{"compound": "NiZr4S8", "space_group": "No. 12", "method": "DFT (r2SCAN)", "states at the Fermi level [per eV per atom]": 0.30}
{"compound": "spinel MgCr2O4", "method": "r²SCAN+U", "gap slope with pressure [meV/GPa]": 6.9, "calculated gap slope with log volume [eV]": -1.29, "calculated least direct gap slope with log volume [eV]": -1.29, "log moment slope with log volume": 0.20, "hydrostatic bulk modulus [GPa]": 187, "lab value": "bulk modulus 189 GPa (spinel)"}
{"compound": "NaLiUF6", "space_group": "No. 102", "method": "r²SCAN+U", "quadrupole coupling size (Li) [MHz]": 0.029, "highest NQR line (Li) [MHz]": 0.016}
{"compound": "Ag3SiCl2F6", "space_group": "No. 12", "method": "DFT (r2SCAN)", "volume [Å³ per atom]": 15.2}
{"compound": "Al4TiO8", "space_group": "No. 12", "method": "DFT (r2SCAN)", "energy of formation [eV per atom]": -3.29}
{"compound": "Ba2PdAg3In4", "space_group": "No. 115", "method": "DFT (r2SCAN)", "electrons per atom (filled shells, In 5s)": 1.4, "band centre from the Fermi level (filled shells, In 5s) [eV]": -5.36, "electrons per atom (filled shells, In 5p)": 2.4, "band centre from the Fermi level (filled shells, In 5p) [eV]": -2.15}
{"compound": "Li3LuAs2", "space_group": "No. 164", "method": "DFT (r2SCAN)", "electrons per atom (filled shells, Lu 5d)": 2.0, "electrons per atom (filled shells, Lu 4f)": 14, "band centre from the valence band top (filled shells, Lu 4f) [eV]": -5.44, "electrons per atom (filled shells, As 4s)": 1.6, "band centre from the valence band top (filled shells, As 4s) [eV]": -10.77, "electrons per atom (filled shells, As 4p)": 4.5}
{"compound": "Pb2SiS4", "space_group": "No. 14", "method": "DFT (r2SCAN)", "energy of formation [eV per atom]": -0.75}
{"compound": "Sr2PbF8", "space_group": "No. 8", "method": "DFT (r2SCAN)", "electron density of states mass [m_e]": 0.99, "effective density of conduction states at 300 K [per cm³]": 2.5e+19, "hole mass [m_e]": 15, "hole density of states mass [m_e]": 22, "effective density of valence states at 300 K [per cm³]": 2.6e+21, "distance to the next valence band [eV]": 0.00}
{"compound": "Ni2InSn2", "space_group": "No. 59", "method": "DFT (r2SCAN)", "absorption of a small sphere in water (400 to 700 nm) [μm²/μm³]": 17, "absorption of a small sphere in water (700 to 1350 nm) [μm²/μm³]": 4.2}
{"compound": "ZnInMoO4", "space_group": "No. 74", "method": "r²SCAN+U", "electrons per atom (filled shells, Zn 3d)": 9.9, "band centre from the valence band top (filled shells, Zn 3d) [eV]": -5.34, "electrons per atom (filled shells, In 5s)": 0.5, "band centre from the valence band top (filled shells, In 5s) [eV]": -5.80, "electrons per atom (filled shells, In 5p)": 0.7, "band centre from the valence band top (filled shells, In 5p) [eV]": -4.52}
{"compound": "Na2PtSe2", "space_group": "No. 36", "method": "DFT (r2SCAN)", "mean electron mass [electron masses]": 0.58}
{"compound": "Li2AgPO4", "space_group": "No. 121", "method": "DFT (r2SCAN)", "electron density of states mass [m_e]": 0.48, "effective density of conduction states at 300 K [per cm³]": 8.4e+18, "distance to the next conduction band [eV]": 3.56, "hole mass [m_e]": 1.7, "hole density of states mass [m_e]": 6.3, "effective density of valence states at 300 K [per cm³]": 3.9e+20}
{"compound": "ThCr2Si2-type SrCo2Si2", "method": "DFT (r2SCAN)", "shear modulus [GPa]": 67.4, "Young's modulus [GPa]": 159, "Poisson ratio": 0.18, "density [g/cm³]": 5.26, "hydrostatic bulk modulus [GPa]": 70.5, "universal anisotropy index": 1.7}
{"compound": "RbNbF6", "space_group": "No. 148", "method": "r²SCAN shifted to the HSE06 gap", "onset of direct absorption at 1 per μm [eV]": 7.68, "calculated onset above band gap [eV]": 0.06, "onset of direct absorption at 10 per μm [eV]": 7.90, "direct absorption at 589 nm [per μm]": 0.00, "efficiency of an ideal solar cell 0.5 μm thick by direct absorption [%]": 0.0}
{"compound": "Co3(PO4)4", "space_group": "No. 14", "method": "r²SCAN+U shifted to the HSE06 gap", "refractive index at long wavelengths": 2.70, "electronic permittivity": 7.29, "refractive index at 589 nm": 2.37, "birefringence at long wavelengths": 0.324, "birefringence at 589 nm": 1.940, "onset of direct absorption at 1 per μm [eV]": 0.90}
{"compound": "Zr3Ni", "space_group": "No. 62", "method": "DFT (r2SCAN)", "colour CIELAB (L*)": 80, "colour CIELAB (a*)": -1, "colour CIELAB (b*)": 3, "colour CIELAB (C*)": 3}
{"compound": "Sr2Ni2ZrS5", "space_group": "No. 12", "method": "hybrid DFT (HSE06)", "sizes of the largest moments within atomic spheres (Ni) [μB]": 0.91}
{"compound": "RbNp(PO4)2", "space_group": "No. 12", "method": "r²SCAN+U", "volume [Å³ per atom]": 17.0}
{"compound": "Fr4MnSb2Cl12", "space_group": "No. 166", "method": "r²SCAN+U+rVV10", "band centre from the valence band top (filled shells, Cl 3p) [eV]": -2.69}
{"compound": "PdHBr4", "space_group": "No. 15", "method": "r²SCAN+rVV10", "nearest neighbours (H–Br) [Å]": 1.70, "nearest neighbours (Pd–Br) [Å]": 2.48}
{"compound": "Sr2WO5", "space_group": "C2/c", "method": "DFT (r2SCAN)", "shear modulus [GPa]": 55.8, "Young's modulus [GPa]": 140, "Poisson ratio": 0.26, "density [g/cm³]": 6.22, "hydrostatic bulk modulus [GPa]": 92.9, "universal anisotropy index": 1.3}
{"compound": "C32H28N4NiO8", "space_group": "No. 2", "method": "r²SCAN+rVV10", "energy above hull [meV/atom]": 162, "cohesive energy [eV/atom]": 5.19, "density [g/cm³]": 1.54}
{"compound": "ZnMn2O4", "space_group": "Cm", "method": "r²SCAN+U", "calculated band gap [eV]": 0.76, "lab value": "ZnMn2O4 (spinel, I41/amd): band gap 1.7 eV (p-type)"}